With PBE, we obtain for γ-Ge3N4 (space group Fd-3m) a cell volume per atom of 10.3 Å³ per atom.

Calculations on NiPt2CoGe4 (space group Pm, no. 6) (-1.6% strain applied along the [100] axis) with vdW-DF-C09 yield an electronic DOS in a window of about ±0.2 eV centered on the Fermi energy of 0.386 states/eV per atom, a strain energy of 1.483 meV/atom and a tension-positive uniaxial stress of -2.007 GPa.

With PBE, we obtain for wurtzite CdS ((0001)-plane biaxial strain: +1.5%) (remark: without LO-TO splitting) a highest optical phonon frequency at Γ of 275 cm⁻¹. Measurements on CdS (F-43m) find a highest zone-centre phonon of 246 cm⁻¹ (film, 4.1 nm, 100 K, in situ resonant Raman).

Calculations on AuPd (space group Pm-3m, no. 221) (same cell size and shape as PdCu) with WC yield an electronic DOS in a window of about ±0.2 eV centered on the Fermi energy of 0.514 states/eV per atom.

Calculations on SnPb2Se3 (space group P-3m1, no. 164) (under an applied pressure of 2 GPa) with LAK yield a theoretical smallest valence-to-conduction band gap at the same k-point of 0.508 eV. Experimentally, SnPb2Se3 (alloy, Fm-3m) has a band gap of 0.1 eV (film, doped, 2 K, infrared Landau-level magneto-spectroscopy).

Calculations on ReSSe (space group R3m, no. 160) with rev-vdW-DF2 yield a lowest zone-center optical phonon frequency (negative if imaginary) of 156.3 cm⁻¹.

With HSE06@PBE, we obtain for Ga2CdSe4 (space group Aem2, no. 39) a theoretical bandgap of 1.79 eV. In the lab, Ga2CdSe4 (defect chalcopyrite, I-4) shows a band gap of 2.32 eV (direct, unpolarized optical absorption).

Calculations on CoNi3SiGe3 (space group Pm) (+6.75% shear strain between [100] and [010]) with MACE-MPA-0 (machine-learned potential) yield a strain energy of 19.80 meV/atom and a shear component of the stress tensor of 7.093 GPa.

With PBEsol, we obtain for AlGa2BN4 (space group Pm, no. 6) an effective mass of electrons of 0.31 m_e.

Calculations on FeTiSr3O6 (space group R-3c, no. 167) with PBE+U yield a total magnetic moment per atom of 0.00 μB per atom.

With PBE, we obtain for Li2TaNbO6 (space group R-3) (+2% biaxial strain in the (0001) plane, other dimensions held) a hole effective mass mh* harmonically averaged over directions of 2.065 m_e, a strain energy of 7.114 meV/atom and a direction-averaged in-plane stress σip (positive for tension) of 5.572 GPa.

With LDA, we obtain for L12-ordered PtFe3 an electronic DOS in a window of about ±0.2 eV centered on the Fermi energy of 1.385 states/eV per atom, a mean carrier speed at the Fermi energy of 2.896 10⁵ m/s, a spin polarisation near the Fermi level of -11.59 % and a largest local magnetic moment (spin contribution) of 2.391 Bohr magnetons. Measurements on it find an ordered moment of 2.7 μB (Cu3Au type, for Fe, 4.2 K, atomically ordered).

Calculations on In3GaSe2S2 (space group P3m1) with LDA yield a hole effective mass mh* harmonically averaged over directions of 0.141 m_e.

With r2SCAN, we obtain for ReMoO6 (space group P4mm) a theoretical bandgap of 0.00 eV.

With r2SCAN, we obtain for TiZrPb2O6 (space group Pmm2, no. 25) (remark: doubtful) an effective mass of electrons of 1.15 m_e.

With PBE, we obtain for Zr2CN (space group R-3m) (+0.5% biaxial strain in the (0001) plane) a cell volume per atom of 12.7 Å³ per atom.

Calculations on ZnSnSeTe (space group R3m, no. 160) with rVV10 yield a cell volume per atom of 29.6 Å³ per atom.

Calculations on Mo2GaC MAX phase (space group P63/mmc) (-1.2% biaxial strain in the (0001) plane) with PET-OMAD-S (machine-learned potential) yield a cell volume per atom of 12.9 Å³ per atom.

With r2SCAN+D3(BJ)-ATM, we obtain for GaAlP2 (space group P3m1, no. 156) (remark: without LO-TO splitting) a highest optical phonon frequency at Γ of 446 cm⁻¹.

With PBE, we obtain for L12 Zn3Mn (same cell size and shape as VZn3) a total magnetic moment per atom of 0.66 μB per atom.

Calculations on Al2InPAs2 (space group I-4m2, no. 119) (under an applied pressure of 1 GPa) with HSE06@PBE yield a theoretical smallest valence-to-conduction band gap at the same k-point of 2.049 eV.

With r2SCAN, we obtain for SnGeSiO6 (space group P2, no. 3) a theoretical smallest valence-to-conduction band gap at the same k-point of 3.364 eV.

Calculations on Zr2Sr3O7 (space group I4/mmm, no. 139) with r2SCAN yield a volumetric mass density of 5.141 g/cm³, a mean nearest-neighbor separation of 2.202 Å, an a-axis length of 4.141 Å, a length of lattice vector c of 20.99 Å and an average distance from the Zr site to its 6 nearest neighbors of 2.077 Å.

With GFN1-xTB (tight binding), we obtain for WNbS4 (space group P-6m2, no. 187) (remark: without LO-TO splitting) a highest optical phonon frequency at Γ of 434 cm⁻¹.

With r2SCAN, we obtain for HfTaTiO6 (space group Imm2) (remark: doubtful: the run may have ended in a false, metastable or unconverged electronic or spin state) an a-axis length of 3.518 Å, a cell length b of 4.960 Å and a length of lattice vector c of 10.47 Å.

Calculations on GaInMn6C2 (space group P4/mmm, no. 123) with r2SCAN yield a total magnetic moment per atom of 1.75 μB per atom.

With PET-OMat-S (machine-learned potential), we obtain for AlIn2As3 (space group I-4m2, no. 119) ((110)-plane biaxial strain: -3.6%) (remark: without LO-TO splitting) a highest optical phonon frequency at Γ of 337 cm⁻¹.

Calculations on HfZrSi2 (space group P21/c) with PBE yield an electronic DOS in a window of about ±0.4 eV centered on the Fermi energy of 0.291 states/eV per atom.

With LDA, we obtain for AlSnCuAs2 (space group Pmmm, no. 47) a theoretical bandgap of 0.00 eV.

Calculations on Ga2TeSe (space group P-6m2, no. 187) (+2% strain applied along the [11-20] axis) with PBE+D3(BJ) yield a strain energy of 2.248 meV/atom and a tension-positive uniaxial stress of 1.353 GPa.

With PET-MAD-S 1.6 (machine-learned potential), we obtain for TiHfO4 (space group I-4m2, no. 119) ((001)-plane biaxial strain: -2.4%) a strain energy of 12.66 meV/atom and a direction-averaged in-plane stress σip (positive for tension) of -6.559 GPa.

Calculations on Cd4SSeTe2 (space group Pm, no. 6) (under an applied pressure of 0.5 GPa) with PBE (remark: doubtful) yield a hole effective mass mh* harmonically averaged over directions of 0.458 m_e.